Crystal & Space group & Case & lab value & Method & Remark & Result \\
\hline
monoclinic Sn₂Si₅C & Pm & neutral antisite Si on the C sublattice, supercell size: 32 atoms, reference: pure elements & - & DFT-r2SCAN & - & formation energy -2.8 eV \\
tetragonal NiRu₂Sc₃ & P4/mmm & - & - & vdW-DF2 & - & volume 17 Å³ per atom \\
orthorhombic Zn₅Ir₆Ge & Cmmm & neutral antisite Ge on the Zn sublattice (site 3 of 3), supercell size: 36 atoms, reference: pure elements & - & MS-PBEl & doubtful: it includes the strain energy of another functional's geometry & formation energy -0.9 eV \\
trigonal Ga₃RuSc₃Ge₂ & P31m & neutral antisite Ga on the Ge sublattice, supercell size: 54 atoms, reference: pure elements & - & r2SCAN+D3(BJ)-ATM & - & formation energy 0.3 eV \\
(010) orthorhombic Zn₂BeS₃ surface & Imm2 & 21.9 Å thin film & - & DFT-HSE06 & - & surface energy 0.5 J/m² \\
Pd8Cu & I4/mmm & (110) surface, 5.8 Å film & - & DFT-r2SCAN & - & surface energy 1.7 J/m² \\
(100) tetragonal Ru₂SmSi₂ surface & I4/mmm & 4.2 Å thin film & - & DFT-PBEsol & - & mean distance to the nearest neighbour 2.471 Å; distance between the film's outermost nuclei 2.086 Å; shortest distance between two atoms 2.329 Å \\
orthorhombic GaBAs₂ & Fmm2 & neutral Cu interstitial, supercell size: 32 atoms, reference: pure elements & - & vdW-DF2 & - & formation energy 2.4 eV \\
V7Co6 & - & (10-11) film, about 8 Å thick & - & DFT-HSE06 & - & calculated band gap 0.0 eV \\
RbHS & R3m & (11-20) surface, 12.9 Å film & - & DFT-HSE06 & - & distance between the film's outermost nuclei 11.50 Å; shortest distance between two atoms 1.344 Å \\
(010) orthorhombic In₄AuPdSr₂ surface & Amm2 & 11.4 Å thin film & - & HSEsol & doubtful: it includes the strain energy of another functional's geometry & surface energy 1.0 J/m² \\
Sc2Au3In & P-3m1 & (10-10) surface, 8.2 Å film & - & mBEEF & - & density of states within about 0.2 eV of the Fermi level 0.531 states/eV per atom \\
triclinic Pb₇S₂Se₃Te₂ & P-1 & O at the Se position (site 1 of 2), 1-in-6 replacement & - & DFT-HSE06 & - & substitution energy -0.1 eV \\
zinc-blende Si₀.₅Ge₀.₅ & - & - & Si0.5Ge0.5 (alloy, amorphous): optical gap 1.43 eV (film, hydrogenated a-Si,Ge:H, about 50 at.% Ge, magnetron sputtered, Tauc plot) & RS-DDH & - & calculated widest gap near the Fermi level 0.905 eV; calculated gap between filled and empty levels 0.905 eV \\
(11-20) hexagonal SnNi₂Zr surface & P6₃/mmc & 10.6 Å thin film & - & DFT (LDA) & - & density of states within about 0.2 eV of the Fermi level 0.750 states/eV per atom \\
hexagonal Mn₃Nb₂Ge & P6₃/mmc & - & - & DFT-HSE06 & doubtful & formation energy 0.0 eV per atom \\
(010) orthorhombic Al₅Ru₆Ti surface & Cmmm & 12.7 Å thin film & - & r2SCAN+SOC & - & density of states within about 0.2 eV of the Fermi level 0.816 states/eV per atom \\
cubic Zn₂Mo₃N & P4₁32 & - & - & DFT-r2SCAN & - & calculated band gap 0.0 eV \\
MnCa₂I₆ & - & ultrathin sheet & - & r2SCAN+rVV10 & - & largest spin moment on one atom 4.656 μB \\
(001) monoclinic RuMgO₄ surface & P2₁/c & 7.5 Å thin film & - & DFT-r2SCAN & - & surface energy 1.2 J/m² \\
(100) tetragonal Rh₂CeGe₂ surface & I4/mmm & 4.1 Å thin film & - & DFT (LDA) & - & density of states within about 0.2 eV of the Fermi level 2.085 states/eV per atom \\
(100) tetragonal Ag₂KPSe₄ surface & I-42m & 6.8 Å thin film & - & HISS & - & calculated band gap 2.6 eV \\
(110) cubic AlNiRuMg surface & F-43m & 8.4 Å thin film & - & HSE12 & - & work function 4.3 eV \\
hexagonal Nb₃S₄ & P6₃/m & Rh at the Nb position, 1-in-12 replacement & - & WC & - & density of states within about 0.4 eV of the Fermi level 0.437 states/eV per atom \\
L12 Pd₃Y & - & - & volume 16.83 Å³/atom (diffraction) & DFT-PBEsol & - & volume 17 Å³ per atom \\
monoclinic Ga₂In₆As₇Sb & Cm & neutral antisite As on the Ga sublattice (site 2 of 2), 48-site supercell & - & r2SCAN+D3(BJ) & - & calculated gap between filled and empty levels 0.000 eV \\
Pt3Ni5 & R3m & (11-20) surface, 5.3 Å film & - & DFT-PBEsol & - & mean distance to the nearest neighbour 2.419 Å; distance between the film's outermost nuclei 4.078 Å; shortest distance between two atoms 2.321 Å \\
AgAuCl4 & C2/c & sheet, 1 layer & - & rVV10 & - & cleavage energy 0.3 J/m² \\
CdMn2Br6 & P-31m & sheet, 1 layer & - & r2SCAN+rVV10 & - & magnetic moment 1.1 μB per atom \\
orthorhombic PdRb₂F₃Cl & Amm2 & neutral Cl vacancy, supercell size: 28 atoms, reference: pure elements & - & DFT-r2SCAN & - & formation energy 2.6 eV \\
tetragonal Ni₂PdTiGe₂ & P4mm & - & - & HSE12 & - & density of states within about 0.4 eV of the Fermi level 0.293 states/eV per atom; spin polarisation near the Fermi level -0.18 %; largest spin moment on one atom 0.833 μB \\
trigonal VMoTe₄ & P-3m1 & In at the vanadium position, 1-in-6 replacement & - & DFT-r2SCAN & doubtful: the moment doesn't fit the electron count, so bands are partly filled on this k-mesh & net spin moment of the cell 7.14 μB; largest spin moment on one atom 1.985 μB \\